First-principles data

La<sub>2</sub>NiZn (space group Amm2, no. 38), P = 1.5 GPa / HSE06 / calculated bandgap energy 0.00 eV
BaWO<sub>3</sub> (space group Pm-3m, no. 221) / HSE06 / lowest optical phonon frequency at Γ (imaginary shown as negative) 126.7 cm^-1
PdAu (space group R-3m) / PBEsol / DOS within ~0.2 eV of E<sub>F</sub> 0.697 states/eV per atom / average v<sub>F</sub> 4.840 10⁵ m/s / directionally averaged bare plasma frequency 6.124 eV / bare in-plane plasma frequency ω<sub>p</sub>,ab 6.231 eV / intraband plasma energy for polarisation parallel to the c axis 5.903 eV / ρ<sub>0λ</sub> averaged over transport directions 8.951 10⁻¹⁶ Ω m²
Mg<sub>2</sub>SnGeP<sub>4</sub> (space group I-4, no. 82) / r2SCAN+rVV10 (remark: doubtful) / electron band mass 0.40 m0
BaSr<sub>2</sub>CaTe<sub>4</sub> (space group P2/m, no. 10) / r2SCAN (remark: doubtful) / electron band mass 0.37 m0
Cd4SrO5 (space group I4/m) / AM05 / hole effective mass (harmonic mean over directions) 1.227 m0
tetragonal VIr, sheared by +3.6% between the [110] and [001] axes / TASK / DOS within ~0.2 eV of E<sub>F</sub> 1.010 states/eV per atom / average v<sub>F</sub> 4.642 10⁵ m/s
wurtzite GaN (space group P6<sub>3</sub>mc, no. 186), sheared by +2.25% between the [1-100] and [11-20] axes / r2SCAN / calculated bandgap energy 2.28 eV; vs observed: unstrained GaN (wurtzite, P63mc): band gap 3.5 eV
GeH<sub>3</sub>Cl (space group Cmc2<sub>1</sub>, no. 36), P = 1.5 GPa / rev-vdW-DF2 / calculated minimum direct energy gap 4.487 eV
CaPtAs<sub>2</sub>O<sub>8</sub> (space group C2/m, no. 12) / PBE0 / calculated bandgap energy 4.09 eV
Be4Se3O (space group P-43m) / SevenNet-0 (machine-learned potential) / formation energy -1.04 eV per atom
Re2MoS5Te (space group P3m1) / rVV10 / formation energy -0.44 eV per atom
Ga<sub>4</sub>NP<sub>2</sub>Sb (space group P3m1, no. 156) / MS-PBEl / formation energy -0.06 eV per atom
Zr2LiAu (space group P4/mmm), on the lattice of Zr2PdAu / PBEsol / ρλ perpendicular to the c-axis 7.346 10⁻¹⁶ Ω m² / out-of-plane (c-axis) ρλ product 9.008 10⁻¹⁶ Ω m²
TiF (space group R-3m), +1% biaxial strain in the (0001) plane / rVV10 (remark: doubtful: the average over energy may be far from the value at the Fermi level itself, and can even change the other way) / DOS within ~0.2 eV of E<sub>F</sub> 0.407 states/eV per atom / average v<sub>F</sub> 1.263 10⁵ m/s
SrAg<sub>5</sub> (space group F-43m, no. 216) / MACE-MPA-0 (machine-learned potential) / average volume per atom 21.8 Å^3/atom; vs observed: SrAg5 (P6/mmm): volume 21.29 Å³/atom (diffraction)
Heusler LiIrGa<sub>2</sub> / SG4 / formation energy -0.51 eV per atom
LuRu<sub>2</sub>P<sub>2</sub> (space group I4/mmm, no. 139) / SevenNet-0 (machine-learned potential) / lowest optical phonon frequency at Γ (imaginary shown as negative) -35.05 cm^-1
Ba<sub>2</sub>In<sub>2</sub>O<sub>5</sub> (space group P2<sub>1</sub>/c, no. 14) / LAK (remark: doubtful: it includes the strain energy of another functional's geometry) / formation energy -2.25 eV per atom
YFCl<sub>2</sub> (space group C2/c, no. 15) / rev-vdW-DF2 / calculated bandgap energy 4.50 eV
Li4SrSb2 (space group R-3m) / LDA / calculated minimum direct energy gap 1.489 eV
CuInSO (space group C2/m, no. 12) / TM / electron band mass 0.29 m0
Ti<sub>3</sub>InC (space group Cmmm, no. 65) / PBEsol / formation energy -0.56 eV per atom
LaY<sub>2</sub>Cd<sub>3</sub> (space group P-3m1, no. 164) / WC (remark: doubtful: it includes the strain energy of another functional's geometry) / formation energy -0.34 eV per atom
Co2AgGa2 (space group P-3m1) / PET-OMat-S (machine-learned potential) (remark: without LO-TO splitting) / highest-frequency Γ mode without LO–TO splitting 264 cm^-1
Cs5AgCl4 (space group I4/mmm), +1.6% uniaxial strain along [001] / PBEsol / calculated minimum direct energy gap 1.373 eV
CaAuSi (space group P-6m2, no. 187) / LDA (remark: doubtful: it relaxed to a cell whose proportions differ from the given one's by over 8%) / average volume per atom 19.7 Å^3/atom
Al<sub>4</sub>InNPAs<sub>3</sub> (space group Cm, no. 8) / PET-MAD-S 1.6 (machine-learned potential) (remark: without LO-TO splitting) / highest-frequency Γ mode without LO–TO splitting 676 cm^-1
Ta<sub>2</sub>TiVSi<sub>4</sub> (space group Pmm2, no. 25) / HSE06 / DOS within ~0.2 eV of E<sub>F</sub> 0.298 states/eV per atom
In2Te5 (space group I4/m) / revM06 / calculated bandgap energy 3.13 eV
AuAgPb<sub>4</sub> (space group P4/mmm, no. 123) / LDA (VWN) / DOS within ~0.2 eV of E<sub>F</sub> 0.607 states/eV per atom
InGaAlN<sub>3</sub> (space group P3m1, no. 156), uniaxial [0001] strain of +2% / PBEsol / strain energy per atom 4.861 meV per atom / longitudinal stress in uniaxial tension (+) or compression (−) 6.371 GPa